{"formula": "RuCo2NiSi8", "sg": "Cm", "xc": "PBE", "atomic volume [Å^3/atom]": 13.5}
{"formula": "Al2ScYN4", "sg": "Pmm2, No. 25", "case": "-0.75% biaxial strain in the (100) plane", "xc": "PBE", "atomic volume [Å^3/atom]": 10.8}
{"formula": "AgMgP", "sg": "P-62m, No. 189", "xc": "PET-OMat-S (machine-learned potential)", "atomic volume [Å^3/atom]": 17.7}
{"formula": "PbSiC2", "sg": "P3m1", "case": "-1% biaxial strain in the (10-10) plane", "xc": "PBE", "atomic volume [Å^3/atom]": 14.1}
{"formula": "NiRu5Ge3Si3", "sg": "Imm2, No. 44", "case": "+1.6% uniaxial strain along [010]", "xc": "PBEsol", "atomic volume [Å^3/atom]": 12.9}
{"formula": "PbZrO3", "sg": "Amm2", "case": "at 6 GPa", "xc": "PBEsol", "atomic volume [Å^3/atom]": 13.9, "lab value": "PbZrO3 (Amm2) at ambient pressure: volume = 14.36 Å³/atom (diffraction)"}
{"formula": "ordered Al0.75Ga0.25N", "sg": "P3m1, No. 156", "xc": "PBE", "atomic volume [Å^3/atom]": 10.9}
{"formula": "ScGaO3", "sg": "R3, No. 146", "xc": "optB88-vdW", "atomic volume [Å^3/atom]": 11.3}
{"formula": "ordered Ba0.5Sr0.5TiO3", "sg": "Imm2, No. 44", "case": "+1.5% biaxial strain in the (001) plane", "xc": "PBE", "atomic volume [Å^3/atom]": 13.2}
{"formula": "Co4GeSi3", "sg": "R3", "case": "-1.5% biaxial strain in the (0001) plane", "xc": "GFN1-xTB (tight binding)", "atomic volume [Å^3/atom]": 11.4}
{"formula": "fcc Ag", "xc": "r²SCAN", "atomic volume [Å^3/atom]": 17.3, "lab value": "volume = 17.06 Å³/atom (diffraction)"}
{"formula": "Fe2CoPd2Ni3", "sg": "C2/m", "xc": "EAM (force field)", "atomic volume [Å^3/atom]": 12.3}
{"formula": "ordered InGa0.5Al0.5O3", "sg": "R3, No. 146", "case": "+3% biaxial strain in the (0001) plane", "xc": "SevenNet-0 (machine-learned potential)", "atomic volume [Å^3/atom]": 11.6}
{"formula": "NbTiPb2O6", "sg": "P4/mmm, No. 123", "case": "at 5 GPa", "xc": "PBEsol", "atomic volume [Å^3/atom]": 12.3}
{"formula": "CaSr2F6", "sg": "Immm, No. 71", "xc": "PET-MAD-S 1.6 (machine-learned potential)", "atomic volume [Å^3/atom]": 15.3}
{"formula": "Ti2AgLaO6", "sg": "P4/mmm, No. 123", "case": "+1.2% biaxial strain in the (001) plane", "xc": "PBE", "atomic volume [Å^3/atom]": 12.1}
{"formula": "V2O5", "sg": "Pbam", "xc": "PBEsol", "atomic volume [Å^3/atom]": 13.9, "lab value": "V2O5 (Pmmn): volume = 12.65 Å³/atom (diffraction)"}
{"formula": "cubic BiBaO3", "sg": "Fm-3m, No. 225", "xc": "revTPSS", "atomic volume [Å^3/atom]": 16.9, "lab value": "volume = 16.90 Å³/atom (diffraction)"}
{"formula": "cubic perovskite NbBaO3", "xc": "LDA", "atomic volume [Å^3/atom]": 13.3, "lab value": "volume = 13.18 Å³/atom (diffraction)"}
{"formula": "Mn3LaSi2", "sg": "P6/mmm, No. 191", "case": "spins alternating (0001) planes", "xc": "PBEsol", "atomic volume [Å^3/atom]": 15.1}
{"formula": "RbCs2I3", "sg": "I4/mmm, No. 139", "case": "+3% uniaxial strain along [001]", "xc": "PBE+D3(BJ)", "atomic volume [Å^3/atom]": 56.1}
{"formula": "TiC", "sg": "P63/mmc", "case": "at 10 GPa", "xc": "r²SCAN", "atomic volume [Å^3/atom]": 9.8, "lab value": "TiC (Fm-3m) at ambient pressure: volume = 10.13 Å³/atom (diffraction)"}
{"formula": "MnFe2Ni9", "sg": "Cmmm", "xc": "PET-OMat-S (machine-learned potential)", "atomic volume [Å^3/atom]": 11.1}
{"formula": "Bi2InAg", "sg": "Immm, No. 71", "xc": "PET-OMAD-S (machine-learned potential)", "atomic volume [Å^3/atom]": 26.9}